DFT results

Task: estimate the HSE06 hybrid DFT result for AlNbRu<sub>2</sub> [Fm-3m] (remark: without LO-TO splitting).
Answer: highest Γ-point phonon frequency 312 cm^-1

Task: estimate the DFT (PBEsol) result for HgSeTe<sub>4</sub>Zn<sub>4</sub> [Cm] (remark: without LO-TO splitting).
Answer: highest Γ-point phonon frequency 208 cm^-1

Q: What does HISS give for HfSiZr [P4/nmm] (remark: without LO-TO splitting)?
A: The highest Γ-point phonon frequency is 347 cm^-1.

Task: estimate the SevenNet-0 (machine-learned potential) result for SrCaAu2Al2 [P-3m1] (remark: without LO-TO splitting).
Answer: highest Γ-point phonon frequency 239 cm^-1

Q: What does HSE06 hybrid DFT give for B2NP [P-4m2] (at 8 GPa) (remark: without LO-TO splitting)?
A: The highest Γ-point phonon frequency is 984 cm^-1.

Task: estimate the r2SCAN meta-GGA result for AlLaO<sub>3</sub> [Imma] (at the lattice parameters of YAlO<sub>3</sub>) (remark: without LO-TO splitting).
Answer: highest Γ-point phonon frequency 859 cm^-1

Task: estimate the DFT (PBEsol) result for HP-Bi<sub>2</sub>O<sub>3</sub> [P31c] (-0.8% equibiaxial strain in (0001)) (remark: without LO-TO splitting).
Answer: highest Γ-point phonon frequency 542 cm^-1

Q: What does MACE-MPA-0 (machine-learned potential) give for MgAg5 [F-43m] (remark: without LO-TO splitting)?
A: The highest Γ-point phonon frequency is 243 cm^-1.

Task: estimate the DFT (PBEsol) result for calcite CCaO<sub>3</sub> (remark: without LO-TO splitting).
Answer: highest Γ-point phonon frequency 1432 cm^-1
In experiments on CCaO3 (calcite, R-3c), the highest zone-centre phonon is 1440 cm⁻¹ (powder, film, micro-Raman).

Q: What does DFT-LDA give for AlCo<sub>2</sub>Ni [P4/mmm] (remark: without LO-TO splitting)?
A: The highest Γ-point phonon frequency is 366 cm^-1.

Q: What does HSE06 hybrid DFT give for Heusler Co<sub>2</sub>FeGe (+0.8% [111] uniaxial strain) (remark: without LO-TO splitting)?
A: The highest Γ-point phonon frequency is 252 cm^-1.

Q: What does PET-MAD-S 1.6+D3(BJ) (machine-learned potential) give for BaCaSe<sub>4</sub>Sr<sub>2</sub> [P2/m] (remark: without LO-TO splitting)?
A: The highest Γ-point phonon frequency is 199 cm^-1.